Computed values

Fe5BGe2 [I4/mcm], lattice parameters set to Fe5BSi2 values
functional: PET-OMat-S (machine-learned potential)
elastic constant C44: 61.63 GPa
Poisson's ratio (Hill average): 0.326
longitudinal speed of sound in a polycrystal: 6.402 km/s
transverse speed of sound in a polycrystal: 3.252 km/s
elastic Debye temperature: 498.4 K

UTlF6 [R-3]
functional: optPBE-vdW
elastic constant C44: 4.44 GPa
largest spin moment on one atom: 1.070 μB
Poisson's ratio (Hill average): 0.295
longitudinal speed of sound in a polycrystal: 2.189 km/s
transverse speed of sound in a polycrystal: 1.180 km/s
elastic Debye temperature: 150.0 K

Zr2Ge [P4/nmm]
functional: PET-MAD-S 1.6 (machine-learned potential)
elastic constant C44: 48.69 GPa
Poisson's ratio (Hill average): 0.334
longitudinal speed of sound in a polycrystal: 4.785 km/s
transverse speed of sound in a polycrystal: 2.388 km/s
elastic Debye temperature: 291.9 K

Ni4PdCo2Pt [P-4m2]
functional: EAM (force field)
elastic constant C44: 92.29 GPa
Poisson's ratio (Hill average): 0.353
longitudinal speed of sound in a polycrystal: 4.825 km/s
transverse speed of sound in a polycrystal: 2.302 km/s
elastic Debye temperature: 338.1 K

GaAlCu4O7 [P63/mmc]
functional: SevenNet-0 (machine-learned potential)
elastic constant C44: 16.32 GPa
Poisson's ratio (Hill average): 0.425
longitudinal speed of sound in a polycrystal: 5.699 km/s
transverse speed of sound in a polycrystal: 2.058 km/s
elastic Debye temperature: 313.1 K

ordered Ga0.5Al0.5Te [P-6m2]
functional: PET-OMAD-S+D3(BJ) (machine-learned potential)
elastic constant C44: 10.64 GPa
Poisson's ratio (Hill average): 0.284

ZnHgSSe [R3m]
functional: PET-MAD-S 1.6+D3(BJ) (machine-learned potential)
elastic constant C44: 18.31 GPa
Poisson's ratio (Hill average): 0.352
longitudinal speed of sound in a polycrystal: 3.588 km/s
transverse speed of sound in a polycrystal: 1.712 km/s
elastic Debye temperature: 199.1 K

MgCd5S3Te3 [P3m1]
functional: DFT-PBEsol
elastic constant C44: 11.52 GPa
Poisson's ratio (Hill average): 0.368
longitudinal speed of sound in a polycrystal: 3.597 km/s
transverse speed of sound in a polycrystal: 1.641 km/s
elastic Debye temperature: 179.1 K

Ta2Mn4GeSi [P4/mmm], on the lattice of V2Mn4GeSi
functional: PET-OMat-S (machine-learned potential)
elastic constant C44: 116.5 GPa
Poisson's ratio (Hill average): 0.318
longitudinal speed of sound in a polycrystal: 6.447 km/s
transverse speed of sound in a polycrystal: 3.329 km/s
elastic Debye temperature: 487.3 K

AlNiRu [P3m1]
functional: DFT-r2SCAN
remark: doubtful
elastic constant C44: 86.60 GPa
Poisson's ratio (Hill average): 0.276
longitudinal speed of sound in a polycrystal: 6.381 km/s
transverse speed of sound in a polycrystal: 3.549 km/s
elastic Debye temperature: 499.8 K

RuTiSr2O6 [Fm-3m]
functional: DFT-PBEsol
elastic constant C44: 88.75 GPa
largest spin moment on one atom: 1.116 μB
Poisson's ratio (Hill average): 0.274
longitudinal speed of sound in a polycrystal: 7.419 km/s
transverse speed of sound in a polycrystal: 4.139 km/s
elastic Debye temperature: 602.3 K

GaInCu2Pt4 [P4/mmm]
functional: PET-MAD-S 1.6 (machine-learned potential)
elastic constant C44: 71.34 GPa
Poisson's ratio (Hill average): 0.346
longitudinal speed of sound in a polycrystal: 4.031 km/s
transverse speed of sound in a polycrystal: 1.957 km/s
elastic Debye temperature: 267.2 K

In2Ir [Fm-3m], lattice parameters set to IrPb2 values
functional: BEEF-vdW
elastic constant C44: 23.69 GPa
Poisson's ratio (Hill average): 0.253
longitudinal speed of sound in a polycrystal: 2.796 km/s
transverse speed of sound in a polycrystal: 1.608 km/s
elastic Debye temperature: 179.9 K

Mn6BGe2 [P-62m]
functional: SevenNet-l3i5 (machine-learned potential)
remark: doubtful: it relaxed to a cell whose proportions differ from the given one's by over 8%
elastic constant C44: 93.44 GPa
Poisson's ratio (Hill average): 0.342
longitudinal speed of sound in a polycrystal: 5.266 km/s
transverse speed of sound in a polycrystal: 2.578 km/s
elastic Debye temperature: 383.2 K

Pt2CoMo [P4/mmm]
functional: MACE-MPA-0 (machine-learned potential)
elastic constant C44: 137.8 GPa
Poisson's ratio (Hill average): 0.289
longitudinal speed of sound in a polycrystal: 5.204 km/s
transverse speed of sound in a polycrystal: 2.833 km/s
elastic Debye temperature: 386.9 K

chalcopyrite silver indium telluride
functional: PET-OMat-S (machine-learned potential)
elastic constant C44: 17.67 GPa
Poisson's ratio (Hill average): 0.345
longitudinal speed of sound in a polycrystal: 3.033 km/s
transverse speed of sound in a polycrystal: 1.476 km/s
elastic Debye temperature: 150.9 K
experimental value: longitudinal speed of sound = 3.159 km/s (diamond-like, ceramic, ultrasonic resonance interference), transverse speed of sound = 1.516 km/s (diamond-like, ceramic, ultrasonic resonance interference), Debye temperature = 155.9 K (extrapolated to 0 K)